At the optPBE-vdW level, Fe substituting for Mn (4-fold site) in Mn5NiS8 [I-4m2] (1 in 10) shows a density of states within about 0.4 eV of the Fermi energy of 0.585 states/eV per atom, an electron spin polarization in an energy window around E_F of -20.89 %, a net spin magnetic moment per cell of 12.36 Bohr magnetons and a highest spin moment of any atom of 3.269 Bohr magnetons.
At the vdW-DF-cx level, Bi at the Ir position in IrLaSiN [P4/nmm, #129] (1 in 8) shows a density of states within about 0.4 eV of the Fermi energy of 0.363 states/eV per atom.
At the rVV10 level, Hg at the Al position (site 1 of 3) in intermetallic WAl5 [P6322, #182] (1 in 30) shows a density of states within about 0.4 eV of the Fermi energy of 0.216 states/eV per atom.
At the DFT (PBEsol) level, NiCu2SiO5 [C2/m, #12] shows a density of states within about 0.4 eV of the Fermi energy of 0.305 states/eV per atom, an electron spin polarization in an energy window around E_F of -12.94 % and a highest spin moment of any atom of 1.554 Bohr magnetons.
According to DFT-LDA, the calcium palladium silver antimonide Ca2Pd3AgSb4 [P-4m2, #115] has a density of states within about 0.4 eV of the Fermi energy of 0.399 states/eV per atom.
At the r2SCAN meta-GGA level, Sb substituting for Ta (13-fold site) in Ta2Se [P4/nmm] (25% Sb) (remark: doubtful: the average over energy may be far from the value at the Fermi level itself, and can even change the other way) shows a density of states within about 0.4 eV of the Fermi energy of 0.520 states/eV per atom.
At the r2SCAN meta-GGA level, a neutral La interstitial in La2Ir [P-3m1] (27-atom cell) shows a density of states within about 0.4 eV of the Fermi energy of 0.912 states/eV per atom.
At the SCAN+rVV10 level, a neutral Al-on-Fe antisite in intermetallic Fe2Al3 [I4/mmm, #139] (25-atom cell) shows a density of states within about 0.4 eV of the Fermi energy of 0.382 states/eV per atom, an electron spin polarization in an energy window around E_F of -1.32 %, a net spin magnetic moment per cell of 1.628 Bohr magnetons and a highest spin moment of any atom of 0.934 Bohr magnetons.
At the DFT (PBEsol) level, a neutral Hf vacancy in Cr4Hf2Ge5 [Ibam] (44-atom cell) (remark: doubtful) shows a density of states within about 0.4 eV of the Fermi energy of 0.753 states/eV per atom, an electron spin polarization in an energy window around E_F of -0.15 %, a net spin magnetic moment per cell of 3.017 Bohr magnetons and a highest spin moment of any atom of 1.020 Bohr magnetons.
At the r2SCAN meta-GGA level, Cr substituting for V (8-fold site) in MgV4O10 [Amm2] (25% Cr) (remark: doubtful: the average over energy may be far from the value at the Fermi level itself, and can even change the other way) shows a density of states within about 0.4 eV of the Fermi energy of 0.160 states/eV per atom.
At the r2SCAN meta-GGA level, intermetallic TiCuAl2 [R-3m, #166] shows a density of states within about 0.4 eV of the Fermi energy of 0.708 states/eV per atom.
At the vdW-DF-cx level, intermetallic TaNb2W8 [C2/m, #12] shows a density of states within about 0.4 eV of the Fermi energy of 0.440 states/eV per atom.
According to HSE06 hybrid DFT, Hf at the Al position in NiAs-type aluminum arsenide (1 in 18) (remark: doubtful) has a density of states within about 0.4 eV of the Fermi energy of 0.088 states/eV per atom.
According to HSE06 hybrid DFT, the scandium molybdenum nitride Sc3MoN4 [P2/c, #13] has a density of states within about 0.4 eV of the Fermi energy of 0.123 states/eV per atom.
At the HISS level, Pb at the Ge position in scandium monogermanide (ScGe) [Pnma, #62] (6.25% Pb) shows a density of states within about 0.4 eV of the Fermi energy of 0.345 states/eV per atom.
According to r2SCAN meta-GGA, Al at the Co position in scandium cobalt zinc germanide ScCo2ZnGe2 [P-3m1, #164] (1 in 12) has a density of states within about 0.4 eV of the Fermi energy of 0.633 states/eV per atom.
According to DFT-LDA, As at the Ge position in GaGeSb [P-3m1, #164] (1 in 8) has a density of states within about 0.4 eV of the Fermi energy of 0.157 states/eV per atom.
According to MGGAC, Fe substituting for Ir in L10 VIr [P4/mmm] (1 in 16) has a density of states within about 0.4 eV of the Fermi energy of 1.023 states/eV per atom.
According to BEEF-vdW, a neutral missing Ta atom (site 2 of 2) in hafnium tantalum niobium nitride HfTaNbN3 [P3m1, #156] (48-atom cell) has a density of states within about 0.4 eV of the Fermi energy of 0.291 states/eV per atom.
At the r2SCAN meta-GGA level, hcp nickel shows a density of states within about 0.4 eV of the Fermi energy of 1.423 states/eV per atom, an electron spin polarization in an energy window around E_F of -79.73 % and a highest spin moment of any atom of 0.739 Bohr magnetons. In the lab, Ni (Fm-3m) shows an ordered moment of 0.6 μB (for Ni, reduced to saturation at 0 K).
At the r²SCAN+rVV10 level, Sc at the W position in hexagonal tungsten carbide (1 in 18) shows a density of states within about 0.4 eV of the Fermi energy of 0.288 states/eV per atom.
According to r²SCAN+SOC, Ga at the C position (next to 3 C) in GeSiC3 [Imm2, #44] (1 in 30) has a density of states within about 0.4 eV of the Fermi energy of 0.082 states/eV per atom.
At the r2SCAN meta-GGA level, Li at the Cu position (4-fold site) in yttrium copper gallium germanide Y2Cu3GaGe4 [C222, #21] (1 in 9) shows a density of states within about 0.4 eV of the Fermi energy of 0.196 states/eV per atom.
According to MS-PBEl, intermetallic NbAl2 [P2/m, #10] has a density of states within about 0.4 eV of the Fermi energy of 0.410 states/eV per atom.